DFT results

Q: What does HSE06 give for CrCu2S4 in I-42m, no. 121 (under an applied pressure of 8 GPa)?
A: The calculated E_g (direct) is 1.295 eV.

Q: What does HISS give for ordered Mo0.25W0.75Te2 in P-6m2, no. 187?
A: The calculated E_g (direct) is 1.481 eV.

Q: What does DSH give for indium(II) selenide in C2/m, no. 12 (under biaxial strain of -1.5% in the (100) plane)?
A: The calculated E_g (direct) is 2.297 eV.
As measured, unstrained InSe (rhombohedral, R3m) has a smallest direct gap of 1.35 eV.

Task: estimate the PBEsol result for Rb2ZrCl2I4 in C2/m (+0.5% biaxial strain in the (001) plane).
Answer: calculated E_g (direct) 1.953 eV

Task: estimate the TPSSh result for double perovskite Ba2ScNbO6 in Fm-3m.
Answer: calculated E_g (direct) 3.761 eV

Q: What does PBE0 give for Mg2SrH6 in P4/mmm, no. 123?
A: The calculated E_g (direct) is 4.467 eV.

Task: estimate the rVV10 result for AlSeF in C2/m, no. 12.
Answer: calculated E_g (direct) 2.997 eV

Task: estimate the B3PW91 result for cubic BZO in Pm-3m, no. 221 (+1% uniaxial strain parallel to [001]).
Answer: calculated E_g (direct) 5.178 eV
Measurements on unstrained BaZrO3 (cubic perovskite, Pm-3m) find a smallest direct gap of 5.3 eV (Gamma-Gamma).

Task: estimate the HSE06 result for LaCa4B3O10 in Cm, no. 8 (under an applied pressure of 2.5 GPa).
Answer: calculated E_g (direct) 6.191 eV

Task: estimate the HLE17 result for pseudobrookite-type magnesium dititanate.
Answer: calculated E_g (direct) 2.927 eV
Experiment gives it a band gap of 3.4 eV (pseudobrookite).

Task: estimate the r²SCAN+D3(BJ) result for ordered Sr0.5Ca0.5S in P4/mmm, no. 123 (under biaxial strain of -1.5% in the (001) plane).
Answer: calculated E_g (direct) 2.747 eV

Q: What does r²SCAN0 give for Lu2SrS2H4 in I4/mmm, no. 139 (+1% strain along the [100] axis, no transverse cell relaxation)?
A: The calculated E_g (direct) is 3.648 eV.

Q: What does LC-ωPBE give for GaVO4 in Cmcm?
A: The calculated E_g (direct) is 10.37 eV.

Task: estimate the DD-r²SCANH result for IrTaSi in F-43m, no. 216.
Answer: calculated E_g (direct) 2.054 eV

Task: estimate the PBEsol result for BiSb3O8 in C2 (+2% biaxial strain in the (001) plane).
Answer: calculated E_g (direct) 2.441 eV

Q: What does HSE12+SOC give for GaInS3 in Cmc21, no. 36 (under biaxial strain of -1.5% in the (010) plane)?
A: The calculated E_g (direct) is 3.463 eV.
As measured, unstrained GaInS3 (P61) has a band gap of 2.73 eV (imaging spectroscopic ellipsometry).

Task: estimate the PBEsol+D3(BJ)-ATM result for Be3CdS3Se in Pmm2, no. 25.
Answer: calculated E_g (direct) 2.536 eV

Q: What does r²SCAN+SOC give for ordered SnSe0.5Te0.5 in Pmmn, no. 59 (remark: doubtful: the gap is so narrow that the bands may be crossed or inverted)?
A: The calculated E_g (direct) is 0.145 eV.

Task: estimate the HSE06 result for AgSiP in R3m, no. 160.
Answer: calculated E_g (direct) 1.746 eV

Task: estimate the GLLB-SC result for ordered Mg0.5Cd0.5S0.5Se0.5 in Pmm2, no. 25.
Answer: calculated E_g (direct) 3.155 eV

Task: estimate the r²SCAN result for BiAuCa2 in Fm-3m, no. 225 ((001) biaxial strain, ε_∥ = -2.25%, ε_⊥ = 0).
Answer: calculated E_g (direct) 0.187 eV

Task: estimate the AM05 result for AlCsSe3 in Cc, no. 9.
Answer: calculated E_g (direct) 1.780 eV

Task: estimate the GW (G0W0 from PBE) result for LiClF2 in P63/mmc, no. 194.
Answer: calculated E_g (direct) 5.651 eV

Task: estimate the evGW@r²SCAN result for SrLa2S2F4 in I4/mmm (-0.5% biaxial strain in the (001) plane).
Answer: calculated E_g (direct) 4.330 eV

Task: estimate the BLYP result for AlGa2P2As in I-4m2, no. 119 (under an applied pressure of 1 GPa).
Answer: calculated E_g (direct) 1.461 eV

Task: estimate the PBEsol result for CsLiCu2Br4 in I222 (-1% uniaxial strain along [100]).
Answer: calculated E_g (direct) 2.809 eV

Q: What does HSE06 give for ordered Ga0.5Al0.5N in Cm, no. 8?
A: The calculated E_g (direct) is 4.287 eV.

Task: estimate the M06-SX result for orthorhombic MgSiN2 in Pna21 (+1.6% biaxial strain in the (001) plane, other dimensions held).
Answer: calculated E_g (direct) 6.036 eV
As measured, MgSiN2 (Pna21) has a smallest direct gap of 6.35 eV (film, optical transmittance).

Task: estimate the HSE06 result for ZrSiC2 in P63mc, no. 186.
Answer: calculated E_g (direct) 1.619 eV

Task: estimate the M06 result for Na2GeMoN4 in I-4, no. 82 (+0.8% uniaxial strain parallel to [001]).
Answer: calculated E_g (direct) 3.954 eV

Q: What does AM05 give for Al2GaN3 in Immm, no. 71?
A: The calculated E_g (direct) is 2.866 eV.
Experimentally, Al2GaN3 (alloy, P63mc) has a band gap of 4.87 eV (film, optical transmittance and reflectance).

Q: What does HISS give for ordered Ge0.25Si0.75C in P-4m2, no. 115?
A: The calculated E_g (direct) is 2.830 eV.